crystal  space group  case  functional  remark  result  experiment
orthorhombic V3Pb  Cmcm, no. 63  -  SevenNet-0 (machine-learned potential)  doubtful  minimum optical phonon frequency ω_min at the Γ point (imaginary modes negative) 46.73 cm^-1  -
tetragonal Ca3Cd2Al  P4/mmm, no. 123  -  LDA  -  D(E) averaged from about 0.4 eV below to about 0.4 eV above E_F 0.556 states/eV per atom  -
tetragonal VNbC2  I4_1/amd, no. 141  -  GGA-PBEsol  -  D(E) averaged from about 0.2 eV below to about 0.2 eV above E_F 0.503 states/eV per atom; G_VRH 209.2 GPa; VRH Young's modulus 514.5 GPa; elastic stiffness constant C11 680.7 GPa; elastic stiffness constant C12 130.4 GPa; elastic stiffness constant C13 135.9 GPa  -
monoclinic PbHg3Se2Te2  Cm, no. 8  -  HSE  -  computed direct gap E_g,dir 0.764 eV  -
cubic InGa2  Fd-3m, no. 227  on the lattice of MgGa2  LDA (VWN)  -  D(E) averaged from about 0.2 eV below to about 0.2 eV above E_F 0.391 states/eV per atom  -
monoclinic LiO8  Cm, no. 8  at 6 GPa  rev-vdW-DF2  -  computed band gap 0.00 eV  -
trigonal Sn2TeS6  P-31m, no. 162  -  PET-OMat-S+D3(BJ) (machine-learned potential)  -  formation energy per atom -0.38 eV per atom  -
Mg4HgS2Se3  R3m  +1.2% shear strain between [11-20] and [0001]  M06-SX  -  computed band gap 1.90 eV  -
trigonal In5AlSb5As  P3m1, no. 156  -  PET-OMAD-S (machine-learned potential)  without LO-TO splitting  highest-frequency Γ mode without LO–TO splitting 309 cm^-1  -
LiSnGaF6  P312  -  PET-MAD-S 1.6 (machine-learned potential)  -  G_VRH 24.56 GPa; VRH Young's modulus 65.16 GPa; elastic stiffness constant C11 94.37 GPa; elastic stiffness constant C12 46.72 GPa; elastic stiffness constant C13 48.63 GPa; elastic stiffness constant C33 87.26 GPa  -
tetragonal BaAu5Zn  I-4m2, no. 119  -  HSE  -  computed band gap 0.00 eV  -
tetragonal RbKCaH4  I4mm, no. 107  -  BEEF-vdW  without LO-TO splitting  highest-frequency Γ mode without LO–TO splitting 1118 cm^-1  -
tetragonal AgMn2InTe4  I-42m, no. 121  +0.75% biaxial strain in the (001) plane  GGA-PBEsol  without LO-TO splitting  highest-frequency Γ mode without LO–TO splitting 201 cm^-1  -
W2GaC  P63/mmc  -  GGA-PBEsol  -  D(E) averaged from about 0.2 eV below to about 0.2 eV above E_F 0.531 states/eV per atom; G_VRH 101.1 GPa; VRH Young's modulus 263.9 GPa; elastic stiffness constant C11 326.3 GPa; elastic stiffness constant C12 121.4 GPa; elastic stiffness constant C13 206.5 GPa  -
rock-salt TiC  Fm-3m, no. 225  -0.75% uniaxial strain along [001]  r²SCAN  without LO-TO splitting  highest-frequency Γ mode without LO–TO splitting 528 cm^-1  -
tetragonal ordered ZnS0.75Se0.25  P-4m2, no. 115  at 16 GPa  DD-r2SCANH+SOC  -  computed band gap 3.98 eV  -
monoclinic YNbO4  C2/m, no. 12  -  TPSS  doubtful: it includes the strain energy of another functional's geometry  formation energy per atom -3.02 eV per atom  -
trigonal MgAs2O6  P-31m, no. 162  -0.8% uniaxial strain along [11-20]  HSE  without LO-TO splitting  highest-frequency Γ mode without LO–TO splitting 775 cm^-1  -
rhombohedral BaNiLiGa  R3m, no. 160  -  HSE  without LO-TO splitting  highest-frequency Γ mode without LO–TO splitting 394 cm^-1  -
cubic TiMnCoSn  F-43m, no. 216  -1.5% biaxial strain in the (001) plane  GGA-PBEsol  -  minimum optical phonon frequency ω_min at the Γ point (imaginary modes negative) 216.8 cm^-1  -
tetragonal LuTaO4  I-4m2, no. 119  -  SCAN+rVV10  -  volume 14.1 Å³ per atom  LuTaO4 (P2/c): volume = 11.92 Å³/atom (diffraction)
trigonal ordered Hg0.25Zn0.75S0.25Te0.75  P3m1, no. 156  -  GAM  -  volume 30.6 Å³ per atom  -
CrIr3  Pm-3m  -  vdW-DF  -  D(E) averaged from about 0.2 eV below to about 0.2 eV above E_F 0.782 states/eV per atom; ⟨v_F⟩ 5.405 10⁵ m/s; spin polarization near the Fermi level 39.94 %; maximum spin magnetic moment on a single atom 1.932 Bohr magnetons  -
rhombohedral ordered HgS0.25Se0.25Te0.5  R-3m, no. 166  at 1.5 GPa  SCAN  -  computed band gap 0.00 eV  -
In3GaAl2P6  P3m1  -  HSE  -  computed band gap 1.72 eV  -
monoclinic Ag2SnPbBr6  Cm, no. 8  -  GGA-PBEsol  -  computed band gap 2.15 eV  -
tetragonal TiVGe  P4/nmm, no. 129  -  mBEEF  -  volume 14.7 Å³ per atom  -
trigonal MgCdHg4Te6  P3m1, no. 156  +0.5% biaxial strain in the (0001) plane  HSE  -  computed band gap 0.40 eV  -
orthorhombic K3HF2  Immm, no. 71  -  SevenNet-0 (machine-learned potential)  without LO-TO splitting  highest-frequency Γ mode without LO–TO splitting 653 cm^-1  -
orthorhombic Au3SnBiSb  Cmcm, no. 63  -  r²SCAN  -  D(E) averaged from about 0.4 eV below to about 0.4 eV above E_F 0.439 states/eV per atom; Γ-point frequency of the computational cell's topmost phonon branch 134.5 cm^-1  -
orthorhombic BePbPAs  I2_12_12_1, no. 24  -  r²SCAN  -  ρ 6.047 g/cm^3; mean nearest-neighbor separation 2.327 Å; a-axis length 5.596 Å; lattice parameter b 5.596 Å; length of lattice vector c 11.30 Å; avg. NN distance at the Pb site (4 neighbors) 2.665 Å  -
Au2InGaS4  I-4  -  r²SCAN  -  formation energy per atom -0.44 eV per atom  -